- SrTiO$_3$ (R3m): r2SCAN volume per atom 12 Å³/atom; vs experiment: SrTiO3 (Pm-3m): volume = 11.91 Å³/atom (diffraction)
- Sn$_2$SiGeO$_8$ (P1), +0.8% biaxial strain in the (010) plane: PBE0 calculated band gap 5.0 eV